Computed values

According to SCAN, L21 Co2SnV (remark: doubtful) has a density of states within about 0.4 eV of the Fermi energy of 0.573 states/eV per atom and a spin polarization P close to the Fermi level of 95.16 %.
According to PBE+D3, a neutral vacant As site (VAs) (site 4 of 5) in monoclinic AlAs5In4 (space group Cm) (30-atom host supercell, chemical potentials taken from the elemental phases) (remark: doubtful: it includes the strain energy of another functional's geometry) has a formation energy of 3.49 eV.
According to HSE06@PBE, a sheet of beta-GaSe (space group P63/mmc) (1 layer) has a calculated band-gap energy of 2.90 eV. Measurements on GaSe (P63/mmc) find a band gap of 2.3 eV (film, 3 layers, 77 K, scanning tunnelling spectroscopy).
At the DFT (r2SCAN) level, the (010) B27 SiTi surface (5.5 Å slab) shows a work function of 4.12 eV.